DFT results

According to PBEsol, SrCaRu2O6 [Imm2] has a maximum distance from O to its first-shell neighbors of 1.996 Å. According to WC, a 2D slab of SnO has an electron affinity χ of 2.22 eV. At the r2SCAN level, MgCd2S2Se [P3m1] (-2.4% (11-20) biaxial strain) shows a computed energy band gap of 1.59 eV. At the PET-OMat-S (machine-learned potential) level, HfTaN [Pm] shows a Hill-averaged shear modulus G_H of 111.4 GPa, an isotropic Young's modulus in the Voigt–Reuss–Hill (VRH) scheme of 286.4 GPa, a ν_H of 0.286, an isotropic aggregate V_P of 5.076 km s⁻¹, a transverse wave speed c_T in a polycrystalline solid of 2.779 km s⁻¹ and a Debye temperature from elastic constants of 379.8 K. At the PBEsol level, antiperovskite Fe3NiN (ε_[110] = -1.5%, uniaxial) shows a mean atomic volume of 10.3 Å^3/atom. At the PBEsol level, Li2VNbO6 [P4/m] (lattice parameters set to Li2TaNbO6 values) shows an average nearest-neighbor distance of 2.022 Å and an average distance from the V site to its 6 nearest neighbors of 1.913 Å. At the PBEsol level, PbSiO3 [Pm-3m] (lattice parameters set to PbGeO3 values) shows a computed energy band gap of 0.61 eV. At the TPSS level, Al2BN3 [P3m1] shows a hole effective mass (harmonic mean over directions) of 0.812 mₑ. At the PBE+U level, K2NiO2 [I4/mmm] (-3% biaxial strain in the (001) plane) shows a maximum spin magnetic moment on a single atom of 1.593 μ_B, an energy relative to the unstrained structure of 6.661 meV atom⁻¹ and an average in-plane stress (σ_xx + σ_yy)/2 (tensile > 0) of -1.813 GPa. According to LDA, GeSi2N4 [Pm] (ε_[010] = -2%, uniaxial) has a maximum distance from Si to its first-shell neighbors of 1.765 Å and an avg. transverse strain ε_T of 0.415 %. At the PBEsol level, InAgO [P-42m] shows a mean atomic volume of 19.7 Å^3/atom. According to PBE+D3(BJ), CdZnTe2 [P3m1] (+1.5% biaxial (0001) strain at constant perpendicular cell length) has a computed min. direct gap of 0.734 eV. According to GFN1-xTB (tight binding), Ge3Si [P-3m1] (-1% (11-20) biaxial strain) has a mean atomic volume of 23.5 Å^3/atom. According to LDA, CsCl [Pm-3m] (-1.5% biaxial strain in the (110) plane) has an energy relative to the unstrained structure of 2.516 meV atom⁻¹ and an average in-plane stress (σ_xx + σ_yy)/2 (tensile > 0) of -0.819 GPa. At the r2SCAN level, Zr4WC5 [R-3m] (-1% (0001) biaxial strain) shows a near-Fermi-level density of states (DOS, window half-width ≈ 0.2 eV) of 0.203 states/eV per atom, an energy relative to the unstrained structure of 4.410 meV atom⁻¹ and an average in-plane stress (σ_xx + σ_yy)/2 (tensile > 0) of -5.698 GPa. According to PBE, AgNbO3 [Pm-3m] has a computed min. direct gap of 1.604 eV. As measured, AgNbO3 (Pbcm) has a band gap of 2.8 eV (polycrystal, UV-vis absorption). At the r2SCAN level, CaSrZr2O6 [Cmmm] shows a m_e* of 0.55 mₑ. At the PET-OMat-S (machine-learned potential) level, HfTi7Si7Ge [Pm] shows a mean atomic volume of 15.4 Å^3/atom. At the MACE-MPA-0 (machine-learned potential) level, SnSi3C4 [P-43m] (-0.5% (111) biaxial strain) shows a mean atomic volume of 11.7 Å^3/atom. At the PET-OMat-S (machine-learned potential) level, FePtPdNi [R3m] (+2% biaxial strain in the (10-10) plane) shows a mean atomic volume of 13.9 Å^3/atom. According to RPBE, a sheet of Ga2SeS (-0.5% biaxial strain in its plane) (remark: doubtful) has an electron affinity χ of 3.92 eV. At the WC level, YTaO4 [P-4m2] shows a hole effective mass (harmonic mean over directions) of 1.342 mₑ. According to r2SCAN, CdTaVO6 [P-1] (ordering with P-1 symmetry, 67% of pairs unlike) (remark: doubtful) has a m_e* of 3.14 mₑ. According to PET-OMAD-S (machine-learned potential), TiSiC2 [P3m1] has a Hill-averaged shear modulus G_H of 79.96 GPa, an isotropic Young's modulus in the Voigt–Reuss–Hill (VRH) scheme of 209.3 GPa, a second-order elastic constant C11 of 325.1 GPa, a second-order elastic constant C12 of 111.8 GPa, a second-order elastic constant C13 of 104.9 GPa and a second-order elastic constant C33 of 347.8 GPa.